Task: estimate the PET-MAD-S 1.6 (machine-learned potential) result for Al₅SeP₄ in R3̄m, #166.
Answer: stiffness matrix element C44 51.70 GPa, isotropic Poisson ratio (VRH) 0.256, longitudinal sound velocity v_l (polycrystalline) 7.287 km/s, aggregate shear-wave velocity V_S 4.176 km/s and Debye temperature from elastic wave velocities 539.7 K

Q: What does GGA-PBEsol give for Fe₃AlSiGe in P4/mmm, #123?
A: The volume is 11.1 A^3/atom.

Q: What does GGA-PBEsol give for In₂AlPAs₂ in Pm, #6 (-1% uniaxial strain along [001])?
A: The volume is 25.3 A^3/atom.

Task: estimate the MS0 result for Mg₃TeSe₂ in Immm, #71.
Answer: lowest photon energy hν with α ≥ 10 μm⁻¹ 3.645 eV, reflectance at 589 nm 21.79 %, refractive index at 589 nm 2.751, 589 nm extinction coefficient 0.013, refractive index at 193 nm 2.474 and 193 nm extinction coefficient 2.126

Q: What does BLYP give for vacancy-ordered double perovskite Cs₂SnCl₆ in Fm3̄m, #225?
A: The volume is 37.2 A^3/atom.
In the lab, Cs2SnCl6 (Fm-3m) shows a volume of 30.78 Å³/atom (diffraction).

Q: What does HSE06+D3 give for C4H4S2 in P21?
A: The calculated band gap E_g is 2.90 eV.

Q: What does rVV10 give for RePtSe2Te2 in P-3m1?
A: The net magnetic moment μ is 0.18 μB/atom.

Task: estimate the HSE06+D3(BJ) result for C₁₂H₄I₄O₂S₄ in P1̄, #2.
Answer: volume 16.6 A^3/atom
In experiments on it, the volume is 17.76 Å³/atom (300 K, diffraction).

Task: estimate the RPA@r2SCAN result for CoPdSi in P4/nmm, #129.
Answer: E_form -0.44 eV atom⁻¹

Task: estimate the GGA-PBEsol result for beta-Sn in I4₁/amd, #141 (+1.2% uniaxial strain along [001]).
Answer: volume 27.0 A^3/atom
As measured, unstrained Sn (I41/amd) has a volume of 27.06 Å³/atom (298 K, diffraction).

Task: estimate the HSE06 result for YZn₂Sn₂ in P4/nmm, #129.
Answer: volume 22.9 A^3/atom

Task: estimate the HSE06 result for pyrochlore Bi2Sn2O7 in Fd-3m.
Answer: E_form -1.47 eV atom⁻¹

Q: What does PET-OMat-S (machine-learned potential) give for Rh2CoNiAl4 in R-3m (remark: doubtful: the cell is unstable against strain in DFT)?
A: The stiffness matrix element C44 is 38.60 GPa, the isotropic Poisson ratio (VRH) is 0.397, the longitudinal sound velocity v_l (polycrystalline) is 5.682 km/s, the aggregate shear-wave velocity V_S is 2.344 km/s and the Debye temperature from elastic wave velocities is 337.8 K.

Task: estimate the r2SCAN+SOC result for Ti2TaSn in P42/mmc (-1% biaxial strain in the (001) plane).
Answer: near-Fermi-level density of states (DOS, window half-width ≈ 0.2 eV) 1.489 states/eV per atom, total energy per atom referenced to zero strain 3.156 meV per atom and average in-plane stress (tensile positive) -2.905 GPa

Task: estimate the GAM result for Ba3Sr3Pb2SiGe3 in C2.
Answer: E_form -0.17 eV atom⁻¹

Task: estimate the GGA-PBEsol result for B19 TiAu in Pmma (at 2.5 GPa).
Answer: calculated band gap E_g 0.00 eV

Q: What does BEEF-vdW give for C₁₂H₆Se₆ in C2/c, #15 (at 6 GPa)?
A: The volume is 12.4 A^3/atom.
In the lab, C12H6Se6 (C2/c) at ambient pressure shows a volume of 16.01 Å³/atom (295 K, diffraction).

Q: What does PET-MAD-S 1.6 (machine-learned potential) give for Hg₂Zn₃SSe₄ in R3m, #160?
A: The bulk elastic modulus is 56 GPa.

Q: What does r²SCAN give for Ca2CuF8 in C2/m?
A: The maximum site-projected spin moment is 0.587 μB.

Task: estimate the PET-OMAD-S (machine-learned potential) result for Cd₂Zn₄Se₃S₃ in P1, #1.
Answer: volume 22.4 A^3/atom

Q: What does PBEsol+DMFT give for ZrMoSn2S8 in C2/m?
A: The maximum long-time d-shell magnetic moment in the paramagnetic phase is 1.138 μB and the highest instantaneous on-site magnetic moment of the d electrons is 2.025 μB.

Task: estimate the GGA-PBEsol result for Hf₂In₂C in R3̄m, #166.
Answer: E_form -0.58 eV atom⁻¹

Task: estimate the GGA-PBEsol result for Ru₂NiPdSi₂ in P4/mmm, #123.
Answer: lowest q = 0 optical phonon frequency ν_opt (minus sign if imaginary) 96.52 cm⁻¹

Task: estimate the GLLB-SC result for double perovskite Ca₃WO₆ (at 4.5 GPa).
Answer: calculated band gap E_g 5.65 eV
When Ca3WO6 (P21/c) at ambient pressure is measured, the band gap is 3.6 eV (powder, diffuse reflectance).